NiAs-type CrSb (P63/mmc): calculated and measured properties

Lattice constant c. Experiment gives 5.47 Å (hexagonal NiAs-type, earlier report). Calculations give 5.86 Å with DFT (PBE), 5.616 Å with DFT-LDA and 5.729 Å with DFT (PBEsol).

Lattice constant a. In the lab it is 4.11 Å (NiAs type), 4.14 Å (hexagonal, X-ray diffraction), 4.12 Å (hexagonal NiAs-type, single crystal, X-ray diffraction) and 4.118 Å (NiAs type). Calculations give 4.016 Å with DFT (PBE), 3.946 Å with DFT (PBEsol) and 3.896 Å with DFT-LDA.

Density. Measurements give 7.11 g/cm³. Calculations give 7.816 g/cm³ with DFT-LDA, 6.83 g/cm³ with r²SCANh, 6.91 g/cm³ with r2SCAN meta-GGA, 7.23 g/cm³ with revTPSS, 7.469 g/cm³ with DFT (PBEsol), 7.02 g/cm³ with r²SCAN+rVV10 and 7.051 g/cm³ with DFT (PBE).